compound  space group  system  experimental value  method  remark  maximum zone-center phonon frequency (no LO-TO splitting) [1/cm]
WPdPt  Cmcm  +1.2% biaxial strain in the (100) plane  -  PET-MAD-S 1.6 (machine-learned potential)  without LO-TO splitting  229
Cu2CdGeS2Se2  Fmm2  -3.6% biaxial strain in the (001) plane  -  DFT (r2SCAN)  without LO-TO splitting  353
TaRhPt  Imm2  -  -  PET-OMAD-S (machine-learned potential)  without LO-TO splitting  194
Ga2C  P63/mmc  -  -  PET-MAD-S 1.6 (machine-learned potential)  without LO-TO splitting  566
3R-molybdenum(IV) selenide  -  -1.6% uniaxial strain along [0001]  MoSe2 (bilayer, P63/mmc): highest zone-centre phonon = 354 cm⁻¹ (few layers, 2 layers, 4 K, near-resonant Raman)  r²SCAN+D3(BJ)  without LO-TO splitting  354
InGa5ScSb7  R3m  on the lattice of InGa5AlSb7  -  PET-OMat-S+D3(BJ) (machine-learned potential)  without LO-TO splitting  258
CdGa4Bi4Se  R3m  -  -  DFT (r2SCAN)  without LO-TO splitting  223
ordered Sc0.75Al0.25N  Cmmm  -  -  DFT-PBEsol  without LO-TO splitting  692
ε-Cu3Sn  Pmmn  +1.5% shear strain between [010] and [100]  -  DFT-PBEsol  without LO-TO splitting  225
cristobalite-type boron arsenate  -  -1.2% biaxial strain in the (110) plane  -  DFT-PBEsol  without LO-TO splitting  941
Pd3In  Pm-3m  +1.5% biaxial strain in the (111) plane, other dimensions held  -  DFT (r2SCAN)  without LO-TO splitting  181
sodium orthophosphate  I-42m  -  -  DFT-PBEsol  without LO-TO splitting  979